First-principles data

Formula & Space group & System & Functional & Volume per atom [Å3/atom] & experiment \\
\hline
Y2Zn2Se5 & P-4m2 & - & r²SCAN+rVV10 & 24.0 & - \\
BiCuO2F & Cc, monoclinic & - & r²SCAN+rVV10 & 12.9 & - \\
WSbO5 & P1 & - & r²SCAN+rVV10 & 12.5 & - \\
AuGaSiO5 & P2/m, monoclinic & - & r²SCAN & 12.7 & - \\
VSCl & Cc, monoclinic & - & r²SCAN+rVV10 & 19.9 & - \\
NiIr7 & Fm-3m, cubic & - & r²SCAN & 13.9 & - \\
Mn4Ir3Ga & I-4m2, tetragonal & - & r²SCAN & 13.9 & - \\
Rb2CuFeCl6 & Fm-3m, cubic & - & r²SCAN+U+rVV10 & 23.4 & - \\
MnO2 & Pbcn, orthorhombic & - & r²SCAN+U & 9.1 & MnO2 (P42/mnm): volume 9.25 Å³/atom (diffraction) \\
ScReMn2Fe6Ge2 & P3m1, trigonal & - & rVV10 & 13.1 & - \\
Y2Co3Ni & R-3m, rhombohedral & - & r²SCAN & 15.5 & - \\
Ba3Mo2As4 & F-43m, cubic & - & r²SCAN & 35.8 & - \\
CrTiF8 & I4/mcm, tetragonal & - & r²SCAN+U+rVV10 & 15.0 & - \\
Ti2AuGa & I4/mmm, tetragonal & nonmagnetic calculation & r²SCAN & 16.1 & - \\
NiVF4 & P21/c, monoclinic & - & r²SCAN+U & 11.8 & - \\
In2N & I-42d, tetragonal & - & r²SCAN & 19.0 & - \\
BiSc3O6 & R3 & no spin & r²SCAN+rVV10 & 12.5 & - \\
Sc3NbFe6Al2 & Cm, monoclinic & - & GGA-PBEsol & 13.8 & - \\
BiAl2O5 & Pnma, orthorhombic & nonmagnetic calculation & r²SCAN+rVV10 & 10.7 & - \\
Mn5B3 & I4/mcm & - & r²SCAN & 9.1 & - \\
Tl2RaGeTe4 & P-421c, tetragonal & - & r²SCAN & 36.8 & - \\
Mg4NiO5 & I4/m & - & r²SCAN & 9.2 & - \\
MnCoGe2 & P21, monoclinic & - & r²SCAN & 13.0 & - \\
Fe3Co3Zn2 & Amm2 & - & r²SCAN & 11.8 & - \\
TiV2S7 & P21/m, monoclinic & - & r²SCAN+rVV10 & 18.7 & - \\
Ga2Ge7 & P-3m1, trigonal & - & r²SCAN & 22.2 & - \\
Cu3In & P63/mmc, hexagonal & nonmagnetic calculation & r²SCAN & 13.8 & - \\
NiGa2ZrN4 & P31m, trigonal & - & r²SCAN & 11.7 & - \\
Li3MnO4 & Pmn21, orthorhombic & - & HSE & 10.4 & - \\
Ra5Pb2Po2Te2 & R-3m, rhombohedral & - & r²SCAN & 46.9 & - \\
CuHfO3 & P-1 & - & r²SCAN & 11.2 & - \\
FeWCl6 & Pmma, orthorhombic & - & r²SCAN+U+rVV10 & 24.6 & - \\